Simulation summary

| formula | space group | system | theory | remark | result | measured |
|---|---|---|---|---|---|---|
| BeCdSnSiP4 | I-4 | - | DFT-LDA | - | CBM effective mass 0.30 m_0 | - |
| beryllium oxide | Pm-3n | at 15 GPa | PET-OMat-S (machine-learned potential) | - | lowest Γ-point phonon frequency excluding acoustic modes (imaginary reported as negative) 317.6 cm-1; mean κ_lat (T = 300 K) 71.98 W m⁻¹ K⁻¹; average lattice thermal conductivity of the isotopically pure crystal at 300 K 72.20 W m⁻¹ K⁻¹ | BeO (P63mc) at ambient pressure: thermal conductivity = 270 W/(m K) (substrate ceramic) |
| potassium tantalate | Cmmm | - | r2SCAN meta-GGA | - | cell volume per atom 13 Å^3/atom | KTaO3 (Pm-3m): volume = 12.69 Å³/atom (298 K, diffraction) |
| boron monosulfide | Fmm2 | - | HSE06+D3(BJ) | - | calculated minimum direct band gap 4.255 eV | - |
| PbZnSnS3 | P3m1 | - | HSE06 hybrid DFT | doubtful: it includes the strain energy of another functional's geometry | ΔEf -0.4 eV/atom | - |
| TiCr5 | C2/m | biaxially strained by -0.8% in the (010) plane | DFT (PBEsol) | - | calculated band gap 0.0 eV | - |
| TaW3 | P4/nmm | - | vdW-DF3-opt1 | - | ΔEf -0.1 eV/atom | - |
| Rb3LaCl6 | R-3 | - | WC | - | cell volume per atom 37 Å^3/atom | - |
| LaO2 | Fm-3m | - | AM05 | doubtful: it includes the strain energy of another functional's geometry | relative energy E_rel (reference: Immm structure) 235.1 meV atom⁻¹ | - |
| NbRe4 | I4/mmm | - | SevenNet-0 (machine-learned potential) | - | elastic constant C11 296.8 GPa; elastic constant C12 300.8 GPa; elastic constant C13 297.5 GPa; elastic constant C33 311.0 GPa; elastic constant C44 32.55 GPa | - |
| Zn2SeTe | R3m | - | DFT (PBEsol) | - | calculated minimum direct band gap 0.512 eV | ZnSe0.5Te0.5 (alloy, F-43m): band gap = 2.12 eV |
| CuCNS | P63mc | - | MACE-MPA-0 (machine-learned potential) | - | cell volume per atom 18 Å^3/atom | CuCNS (Pbca): volume = 16.53 Å³/atom (diffraction) |
| α-cristobalite SiO2 | P41212 | - | DFT (PBEsol) | without LO-TO splitting | highest phonon wavenumber at q = 0 (without LO–TO splitting) 1178 cm-1 | highest zone-centre phonon = 1196 cm⁻¹ (powder, infrared spectroscopy) |
| CoNiAg | I4mm | - | DFT (PBEsol) | - | density of states N(E) averaged over approximately EF ± 0.2 eV 0.917 states/eV per atom; mean magnitude of the group velocity on the Fermi surface 2.860 10⁵ m/s; spin polarization near the Fermi level -66.72 %; G_Hill 71.22 GPa; VRH Young's modulus 187.9 GPa; largest on-site spin moment 1.748 μ_B | - |
| bismuth tantalate | Cmc2_1 | - | HSE06 hybrid DFT | - | calculated band gap 4.1 eV | BiTaO4 (phase not stated): band gap = 2.6 eV |
| KYS2 | P-3m1 | - | rMS-RPBEl | - | ΔEf -1.9 eV/atom | - |
| W4AlB | I422 | - | RPA@r²SCAN | - | ΔE_mix vs. I4/mcm W2B and I4/mcm W2Al 115.3 meV atom⁻¹ | - |
| Mg2La2Pd | I4/mmm | with the lattice vectors of Mg2Sc2Pd | WC | doubtful | density of states N(E) averaged over approximately EF ± 0.2 eV 0.875 states/eV per atom | - |
| LaRu2GeP | I4mm | - | DFT (PBEsol) | - | density of states N(E) averaged over approximately EF ± 0.2 eV 0.450 states/eV per atom; G_Hill 85.71 GPa; VRH Young's modulus 213.4 GPa; elastic constant C11 278.2 GPa; elastic constant C12 118.0 GPa; elastic constant C13 86.11 GPa | - |
| SiGe3 | R3m | biaxially strained by -3% in the (0001) plane | r²SCAN+rVV10 | - | cell volume per atom 21 Å^3/atom | - |
| TaTiN2 | Cmc21 | - | DFT (PBEsol) | - | Debye characteristic temperature from elastic data 676.7 K | - |
| Rb2PdCl2FBr | Amm2 | - | HSE06 hybrid DFT | - | mean nearest-neighbour distance of Cl 2.308 Å | - |
| Sn6S2SeTe3 | C2/m | - | mBEEF | doubtful: it includes the strain energy of another functional's geometry | ΔEf -0.2 eV/atom | - |
| MoCo2 | Immm | biaxially strained by +3% in the (001) plane | DFT (PBEsol) | - | lowest Γ-point phonon frequency excluding acoustic modes (imaginary reported as negative) 127.9 cm-1 | - |
| Cd2Mg5Se7 | R3m | - | MACE-MPA-0+D3(BJ) (machine-learned potential) | - | bulk modulus 49 GPa | - |
| M'-yttrium tantalate | P2/c | biaxially strained by -1% in the (010) plane | DFT (PBEsol) | without LO-TO splitting | highest phonon wavenumber at q = 0 (without LO–TO splitting) 810 cm-1 | unstrained YTaO4 (M' (modified monoclinic), P2/c): highest zone-centre phonon = 818 cm⁻¹ (powder, Raman-active modes only, Raman spectroscopy) |
| MoPt2Co | P4/mmm | - | EAM (force field) | - | G_Hill 49.41 GPa; VRH Young's modulus 137.4 GPa; elastic constant C11 320.9 GPa; elastic constant C12 141.6 GPa; elastic constant C13 193.8 GPa; elastic constant C33 211.4 GPa | - |
| Zr3In2Al | P4/mmm | - | r2SCAN meta-GGA | - | cell volume per atom 21 Å^3/atom | - |
| AlPS2TeSe | P1 | (1,1) superlattice | DFT (PBEsol) | - | ΔEf -0.4 eV/atom | - |
| YPd2AgGa2 | P-3m1 | - | DFT (PBEsol) | - | ΔEf -0.7 eV/atom | - |
| CuPt-ordered GaAlAs2 | R3m | at 0.5 GPa | PET-OMAD-S (machine-learned potential) | - | mean κ_lat (T = 300 K) 31.59 W m⁻¹ K⁻¹; κL (⊥ c, 300 K) 32.60 W m⁻¹ K⁻¹; lattice thermal conductivity in the c direction at 300 K 29.58 W m⁻¹ K⁻¹; average lattice thermal conductivity of the isotopically pure crystal at 300 K 31.96 W m⁻¹ K⁻¹ | Al0.5Ga0.5As (alloy, F-43m) at ambient pressure: thermal conductivity = 11 W/(m K) (alloy) |
| PtCu2Al | P4/mmm | - | PET-OMAD-S (machine-learned potential) | without LO-TO splitting | highest phonon wavenumber at q = 0 (without LO–TO splitting) 278 cm-1 | - |